Calculated properties

We ran GFN1-xTB (tight binding) on SnSi5 (space group I-4m2) and found that its C44 is 42.36 GPa, its ν_VRH is 0.303, its hardness (Vickers, empirical estimate) is 5.572 GPa, its vL (polycrystal) is 6.521 km s⁻¹, its vt (polycrystal) is 3.469 km s⁻¹ and its elastic Debye temperature θD is 403.5 K. When CdScGaC2 (space group P-4m2) is calculated with LDA, the ΔHf is 0.84 eV atom⁻¹. When CsCl-type CoAl (at 15 GPa) is calculated with PBE, the electronic DOS in a window of about ±0.2 eV centered on the Fermi energy is 0.382 states/eV per atom and the mean magnitude of the group velocity on the Fermi surface is 3.383 10⁵ m/s. We ran r²SCAN on FeB4 (space group Pnnm) and found that its electronic DOS in a window of about ±0.4 eV centered on the Fermi energy is 0.337 states/eV per atom. When ordered Hf0.5Zr0.5O2 (space group P-4m2) (+3.6% biaxial strain in the (001) plane) is calculated with GW (G₀W₀@PBE), the calculated band gap is 5.04 eV. We ran PBEsol on BAlNSb (space group Pmm2) and found that its average volume per atom is 14.5 Å³/atom. We ran PBE on ordered Si0.125Ge0.875 (space group P-43m) (remark: doubtful: the k-mesh, or the interpolation on it, may be too coarse) and found that its Hill-averaged shear modulus GH is 31.87 GPa, its Hill-averaged Young's modulus is 80.08 GPa, its C11 is 95.86 GPa, its C12 is 34.23 GPa, its C44 is 32.59 GPa and its ν_VRH is 0.256. We ran SCAN on IrSi (space group Pm-3m) (on the lattice of CoSi) (remark: without LO-TO splitting) and found that its ω_max(Γ) is 402 cm-1. When a 2D slab of HgGaSSe (+1% biaxial strain in its plane) is calculated with PBE, the mean nearest-neighbor separation is 2.531 angstrom, the thickness t measured between outermost atomic centres is 5.608 angstrom, the shortest Se–X distance (X in the first shell) is 2.861 angstrom and the maximum first-shell Se–neighbour separation r_max is 2.861 angstrom. We ran rVV10 on Ga2Ge2Te5 (space group P-3m1) (on the lattice of Sc2Ge2Te5) (remark: without LO-TO splitting) and found that its ω_max(Γ) is 162 cm-1. When a 2D slab of ordered GeS0.5Se0.5 is calculated with PET-OMat-S (machine-learned potential) (remark: doubtful: it relaxed to a cell whose proportions differ from the given one's by over 8%; without LO-TO splitting), the ω_max(Γ) is 301 cm-1. When PtMoSe2Te2 (space group P3m1) is calculated with PBE (remark: doubtful: it includes the strain energy of another functional's geometry), the ΔHf is -0.12 eV atom⁻¹. When Cs2LiIrC6N6 (space group Fm-3m) (+3.6% biaxial strain in the (001) plane) is calculated with mBJ (remark: doubtful), the directionally averaged hole effective mass (harmonic mean) is 2.551 mₑ. We ran WC on Pb3Si3C2 (space group P3m1) and found that its electronic DOS in a window of about ±0.2 eV centered on the Fermi energy is 0.382 states/eV per atom. When InAlO3 (space group R3) (+0.75% biaxial strain in the (0001) plane) is calculated with PBEsol, the average volume per atom is 11.0 Å³/atom. We ran rev-vdW-DF2 on ordered MoS0.25Se0.75Te (space group Pm) (-1.6% uniaxial strain along [010]) and found that its calculated smallest direct gap is 0.904 eV. We ran optB88-vdW on NbSnS4 (space group P2/m) (-0.75% uniaxial strain along [010]) and found that its electronic DOS in a window of about ±0.2 eV centered on the Fermi energy is 0.433 states/eV per atom. We ran PBE on AlCu (space group P4/mmm) and found that its average volume per atom is 13.5 Å³/atom. In experiments on AlCu (C2/m), the volume is 14.03 Å³/atom (diffraction). We ran PBE+U on K2Pb2Cr2O7 (space group P-3) and found that its ΔHf is -1.86 eV atom⁻¹. When Ga2AlN3 (space group Immm) (-1% uniaxial strain along [001]) is calculated with CHGNet 0.3.0 (machine-learned potential), the average volume per atom is 9.4 Å³/atom. We ran r²SCAN on LiTaO3 (space group R-3c) and found that its ΔHf is -2.97 eV atom⁻¹. In experiments on LiTaO3 (hexagonal, R3c), the formation enthalpy is -1419.2 kJ/mol (298 K). When Ti2N2O (space group Cmc21) is calculated with PBEsol, the average volume per atom is 16.3 Å³/atom. We ran PBEsol on CoNi2Si6 (space group Immm) (-1% biaxial strain in the (001) plane) and found that its average volume per atom is 12.6 Å³/atom. When TiPt3SSe7 (space group P3m1) is calculated with LDA, the electronic DOS in a window of about ±0.4 eV centered on the Fermi energy is 0.315 states/eV per atom and the largest atomic spin magnetic moment is 0.000 μ_B. When rutile VO2 (space group P42/mnm) is calculated with WC, the electronic DOS in a window of about ±0.2 eV centered on the Fermi energy is 0.495 states/eV per atom, the spin polarisation in the vicinity of the Fermi level is 85.42 % and the largest atomic spin magnetic moment is 0.802 μ_B. We ran PBE on LiMgAs (space group F-43m) (-0.75% uniaxial strain along [001]) and found that its static εr is 12.7. When Sc2Cr5C4 (space group Pbam) is calculated with PBE, the lattice parameter along the a axis is 8.276 angstrom, the cell length b is 8.906 angstrom and the c is 2.957 angstrom. When cubic CdTe is calculated with revPBE+D3(BJ), the Hill-averaged shear modulus GH is 12.14 GPa, the Hill-averaged Young's modulus is 33.32 GPa, the C11 is 52.77 GPa, the C12 is 38.90 GPa and the C44 is 17.65 GPa. Experiment gives it a shear modulus of 14.2 GPa, a Young's modulus of 37 GPa (zincblende), a C11 of 53.8 GPa (single crystal, 300 K), a C12 of 37.4 GPa (single crystal, 300 K) and a C44 of 19.9 GPa (cubic, single crystal). When B2 MnPd (space group Pm-3m) (+1.5% biaxial strain in the (001) plane, other dimensions held) is calculated with PBEsol, the mean nearest-neighbor separation is 2.668 angstrom, the shortest Mn–X distance (X in the first shell) is 2.668 angstrom and the maximum first-shell Mn–neighbour separation r_max is 2.668 angstrom. We ran vdW-DF-cx on LiPbTiH6 (space group P42/mmc) and found that its electronic DOS in a window of about ±0.4 eV centered on the Fermi energy is 0.297 states/eV per atom. We ran GFN1-xTB (tight binding) on GeSi3C3Sn (space group P3m1) (+0.8% uniaxial strain along [11-20]) and found that its electronic DOS in a window of about ±0.2 eV centered on the Fermi energy is 0.053 states/eV per atom, its elastic strain energy is 0.537 meV/atom and its uniaxial stress (tension positive) is 1.615 GPa. When a sheet of Sn3BiSb5Te12 is calculated with PBEsol, the ΔHf is -0.15 eV atom⁻¹.